| Crystal | Space group | Case | experiment | Theory | Average volume per atom [Å3/atom] |
|---|---|---|---|---|---|
| 2H-TaS2 | P63/mmc | - | volume 19.18 Å³/atom (diffraction) | HSE06+D3(BJ) | 18.0 |
| hexagonal LaSH | No. 187 | - | - | GGA-PBEsol | 17.6 |
| rhombohedral TaMo4 | No. 166 | - | - | PET-OMat-S (machine-learned potential) | 16.2 |
| In4PAs3 | C2/m | - | - | BEEF-vdW | 23.7 |
| L12 Pd3Sn | - | - | volume 15.61 Å³/atom (diffraction) | r²SCAN | 16.0 |
| monoclinic ordered Sn0.4Si0.3Ge0.3 | No. 8 | - | - | GGA-PBEsol | 26.1 |
| rhombohedral Pb2ZnSnSe4 | No. 166 | - | - | HSE | 26.0 |
| monoclinic ordered BaSn0.5Ge0.5 | No. 5 | - | - | GGA-PBEsol | 34.9 |
| In2Ga3AlP6 | P-4m2 | - | - | WC | 22.3 |
| rhombohedral AgAl4 | No. 166 | - | - | HSE | 16.5 |
| rhombohedral ordered HgS0.4Se0.6 | No. 160 | - | - | r²SCAN | 28.1 |
| rhombohedral Ti2GeN | No. 166 | - | - | SevenNet-0 (machine-learned potential) | 13.1 |
| trigonal SeAsPO6F2 | No. 143 | - | - | LDA | 12.8 |
| orthorhombic In5GaP5Bi | No. 25 | - | - | PET-MAD-S 1.6 (machine-learned potential) | 26.5 |
| AlB2-type hafnium diboride | No. 191 | +3% uniaxial deformation along [11-20] | unstrained HfB2 (P6/mmm): volume 9.90 Å³/atom (diffraction) | GGA-PBEsol | 9.9 |
| rhombohedral InSnSb2 | No. 166 | - | - | GGA-PBEsol | 27.8 |
| monoclinic HgCd2SSe2 | No. 8 | - | - | SG4 | 27.3 |
| SnPb3STeSe2 | Pmm2 | - | - | SOGGA11 | 28.5 |
| monoclinic ordered Sn0.25Si0.125Ge0.625 | No. 8 | - | - | GFN1-xTB (tight binding) | 25.6 |
| cubic AlTe (aluminium monotelluride) | No. 225 | +0.75% uniaxial deformation along [001] | - | MS-PBEl | 24.7 |
| hexagonal ZrCu2Al | No. 194 | - | - | r2SCAN+SOC | 15.3 |
| rhombohedral CdZn4Se4Te | No. 160 | - | - | r2SCAN+SOC | 25.0 |
| cubic Cu3Co | No. 221 | - | - | r²SCAN | 11.6 |
| wurtzite gallium(III) arsenide | - | - | GaAs (F-43m): volume 22.59 Å³/atom (diffraction) | LDA | 22.2 |